ordered Hf0.25Zr0.75O2 (space group No. 25) was studied in PET-OMat-S (machine-learned potential), where its softest optical mode frequency at q = 0 (negative if unstable) equals 73.49 cm-1.
Hf1 N3 V2 (space group No. 139) was studied in WC, where its electronic DOS in a window of about ±0.2 eV centered on the Fermi energy equals 0.600 states/eV per atom.
Li2 O1 (space group No. 225) was studied in r²SCAN, where its cell volume per atom equals 8.0 Å3/atom. Experimentally, Li2 O1 (Fm-3m) has a volume of 8.23 Å³/atom (diffraction).
Within r²SCAN, MoAg (space group Cmmm) (-2% biaxial strain in the (100) plane) is found to have an electronic DOS in a window of about ±0.2 eV centered on the Fermi energy of 0.700 states/eV per atom, an average Fermi velocity of 5.719 10⁵ m/s, an energy difference ΔE with respect to the unstrained lattice of 1.258 meV per atom and an average in-plane stress (σ_xx + σ_yy)/2 (tensile > 0) of -0.621 GPa.
Al1 In2 P1 Sb2 (space group No. 119) was studied in optB88-vdW, where its Hill-averaged shear modulus G_H equals 24.53 GPa, its modulus of elasticity (Hill average) equals 62.54 GPa, its stiffness matrix element C11 equals 83.20 GPa, its stiffness matrix element C12 equals 21.11 GPa, its stiffness matrix element C13 equals 34.61 GPa and its stiffness matrix element C33 equals 69.08 GPa.
S3 Se1 Sn1 W1 (space group No. 156) was studied in LDA, where its cell volume per atom equals 19.6 Å3/atom.
Cu1 Li2 O2 (space group No. 15) (under uniaxial strain of -1.5% in the [100] direction) was studied in SCAN, where its electronic DOS in a window of about ±0.2 eV centered on the Fermi energy equals 0.438 states/eV per atom.
F2 Li1 Mn2 N2 (space group No. 8) was studied in PBE (remark: not the ground state), where its ΔE_f equals -1.21 eV per atom.
Within MACE-MPA-0+D3(BJ) (machine-learned potential), Al2 Ga2 In1 N5 (space group No. 160) is found to have a ΔE_f of -0.55 eV per atom.
Within r2SCAN+D3(BJ)-ATM, Bi1 Cu1 H4 (space group No. 65) (under 3 GPa) (remark: doubtful: it relaxed to a cell whose proportions differ from the given one's by over 8%) is found to have a computed energy band gap of 0.00 eV.
Ag1 Cu5 Sn2 (space group No. 25) (in the Cu5NiSn2 lattice) was studied in PBE, where its total density of states (TDOS) at E_F equals 0.272 states/eV per atom.
Ag1 Hf2 (space group No. 63) was studied in PBE, where its cell volume per atom equals 20.5 Å3/atom.